Computed values

hexagonal MgS [P6_3mc], +1% biaxial strain parallel to (0001)
functional: LDA
mh* (harmonic average over directions): 0.639 m_0
strain energy: 1.330 meV/atom
average in-plane normal stress (+ tensile, − compressive): 0.943 GPa

tetragonal FePdB2 [I-4m2]
functional: PBE
average volume per atom: 9 Å3/atom

trigonal HgSe [P3_221]
functional: PBE
remark: without LO-TO splitting
maximum zone-center phonon frequency (no LO-TO splitting): 221 cm^-1
measured: HgSe (F-43m): highest zone-centre phonon = 132 cm⁻¹ (far-infrared reflectivity)

Al2O3 [Pbcn]
functional: PBEsol
CBM effective mass: 0.36 m_0

beta-Fe2PO5 [I41/amd]
functional: LDA
calculated electronic band gap: 0.0 eV

hexagonal TiMoTe4 [P-6m2], -1.5% biaxial strain parallel to (0001)
functional: rev-vdW-DF2
cell length a: 3.582 Å
lattice parameter c: 14.01 Å
density: 6.981 g cm⁻³
average nearest-neighbor distance ⟨dNN⟩: 2.753 Å
shortest Mo–neighbor distance in the first coordination shell: 2.744 Å
maximum distance from Mo to its first-shell neighbors: 2.744 Å

tetragonal Fe2CoNi [P4/mmm]
functional: EAM (force field)
B0: 157 GPa

ZrTiSn2S8, sheet
functional: HSE06
calculated electronic band gap: 1.0 eV

trigonal TiSSe [P3m1]
functional: PBE+D3(BJ)
formation enthalpy: -1.1 eV/atom

NaCl-type AgI, +1.6% biaxial strain parallel to (001)
functional: GFN1-xTB (tight binding)
strain energy: 4.513 meV/atom
average in-plane normal stress (+ tensile, − compressive): 1.485 GPa

monoclinic MgCd2ZnO4 [Pm]
functional: SevenNet-0 (machine-learned potential)
average volume per atom: 14 Å3/atom

rock-salt NaCl
functional: PBEsol
calculated electronic band gap: 5.0 eV
measured: band gap = 8.97 eV